DFT results

AgGaBa2O4 (P4/mmm) | HSEsol | calculated Eg^dir: 2.940 eV
Cd3BeTeSe3 (R3m) | PBE0-1/3 | calculated Eg^dir: 3.025 eV
C4H5N3O5 (P-1), at 1 GPa | DFT (r2SCAN) | calculated Eg^dir: 2.798 eV
Zr2SnSrO6 (R3), at 4 GPa | hybrid DFT (HSE06) | calculated Eg^dir: 4.060 eV | hole effective mass mh* harmonically averaged over directions: 2.084 m_e
Cs2InBiI6 (Fm-3m), +3% biaxial strain in the (111) plane, other dimensions held | TPSSh | calculated Eg^dir: 1.369 eV
TiSOCl6 (P-1), at 3 GPa | HSEsol | calculated Eg^dir: 3.493 eV
SnPbS2 (Amm2), +2% biaxial strain in the (001) plane, other dimensions held | TASK (remark: doubtful: the k-points may have missed a band edge, or a crossing of bands) | calculated Eg^dir: 2.045 eV
Zn4STe3 (R3m) | hybrid DFT (HSE06) | calculated Eg^dir: 1.429 eV
Pd2SeS3 (P21), -2.4% biaxial strain in the (001) plane | r2SCAN+rVV10 | calculated Eg^dir: 1.137 eV
YNaRbCsCl6 (F-43m) | hybrid DFT (HSE06) | calculated Eg^dir: 6.515 eV
La3YLu2O9 (P3m1), +1.5% uniaxial strain along [0001] | PBE0 | calculated Eg^dir: 6.301 eV
LiGeBiSe3 (P3m1) | SCAN0 | calculated Eg^dir: 1.939 eV
SbPbF7 (P-1), at 4 GPa | optB88-vdW | calculated Eg^dir: 3.728 eV
CaBaP2Te3Se3 (P1) | M06-SX | calculated Eg^dir: 2.330 eV
As2SeOBr2 (Pm) | rev-vdW-DF2 | calculated Eg^dir: 1.150 eV
CdCaOS (P63mc) | DFT (LDA) | calculated Eg^dir: 1.728 eV
CsNa2TaSe3O (Cm), at 2 GPa | GW (G0W0@HSE06) | calculated Eg^dir: 4.716 eV
C16H16N2Se4 (P-1) | DD-RSH-CAM | calculated Eg^dir: 3.257 eV
C6H4ClNO2 (P1) | HSE06+D3(BJ) | calculated Eg^dir: 4.633 eV
ZnHg2MgTe4 (R3m) | hybrid DFT (HSE06) | calculated Eg^dir: 0.979 eV
TiSnBa2O6 (Fm-3m), -1.5% uniaxial strain along [110] | hybrid DFT (HSE06) | calculated Eg^dir: 4.662 eV | strain energy: 2.793 meV per atom | σ_uniaxial (tensile > 0): -4.298 GPa
Pb2VLiO6 (R3) | DFT (LDA) | calculated Eg^dir: 0.291 eV
Al2Bi2Te3S3 (Pm) | sX-LDA | calculated Eg^dir: 0.808 eV
alpha-cristobalite silica, +4.5% shear strain between [001] and [100] | sX-LDA (remark: doubtful: the cell may not be fully relaxed) | calculated Eg^dir: 7.040 eV | hole effective mass mh* harmonically averaged over directions: 2.023 m_e; vs measured: unstrained SiO2 (P42/mnm): optical gap = 8.75 eV (single crystal, 290 K, optical absorption threshold)